According to DFT (r2SCAN), the (101) surface plane of orthorhombic Sc3MgC4 (Immm, no. 71) has a work function Φ of 3.09 eV.
At the DFT (r2SCAN) level, cubic In7Te (Fm-3m, no. 225) shows an atomic volume of 28.0 Å³/atom.
According to DFT (r2SCAN), rhombohedral YThN2 (R-3m, no. 166) has a calculated VBM–CBM gap of 0.00 eV.
According to Boltzmann equation in r²SCAN+rVV10, with Te's mass set to 64, tetragonal La5AuTe4 (I4/m, no. 87) (temperature: 300, mass of: Te, mass: 64.0) (remark: without scattering by electrons; metallic, and in good metals electrons carry most of the heat; the lattice part leaves out scattering by electrons, so may be too high) has an orientation-averaged phonon thermal conductivity at room temperature from the Boltzmann transport equation using r²SCAN and a modified mass for one element of 8.67 W m-1 K-1, a largest eigenvalue of κ_lat (r2SCAN, phonon BTE, T = 300 K, one element's mass altered) of 12.29 W m-1 K-1, a lattice thermal conductivity along the least conductive direction at room temperature (BTE, r2SCAN, one element's atomic mass modified) of 6.87 W m-1 K-1, a κ_lat anisotropy ratio (max/min) at room temperature from the r2SCAN phonon BTE with mass substitution on a single element of 1.79, a direction-averaged κL at room temperature without isotope scattering (r2SCAN phonon BTE, modified atomic mass for one element) of 8.71 W m-1 K-1 and a BTE-calculated LTC along the a axis at room temperature using r2SCAN with one element assigned a different mass of 6.87 W m-1 K-1.
According to HSE06+D3, Bi4Al2S9 (P-3c1) has a calculated VBM–CBM gap of 1.38 eV.
At the Boltzmann equation in r²SCAN level, monoclinic Mg3SeS2 (Cc, no. 9) shows a r2SCAN Boltzmann-transport lattice thermal conductivity anisotropy (highest/lowest direction) at room temperature of 1.22, a lowest directional κL at room temperature (r2SCAN, phonon BTE) of 12.11 W m-1 K-1, an average relative linewidth ⟨Γ/ω⟩ at room temperature from the r2SCAN phonon Boltzmann equation of 0.68 % and an average lattice thermal conductivity at room temperature (r2SCAN) of 13.43 W m-1 K-1.
According to vdW-DF3-opt2, NbTeSe (R3m) has an E_f of -0.65 eV/atom.
At the DFT (r2SCAN) level, La2MoO6 (I41/acd) shows an atomic volume of 15.0 Å³/atom. In experiments on La2MoO6 (I-42m), the volume is 14.85 Å³/atom (diffraction).